At the DFT (r2SCAN) level, cubic YGa₃ (space group #221) shows a V/N of 19.2 A^3/atom.
According to DFT (r2SCAN), rock-salt ScS has a V/N of 17.7 A^3/atom. As measured, it has a volume of 17.23 Å³/atom (diffraction).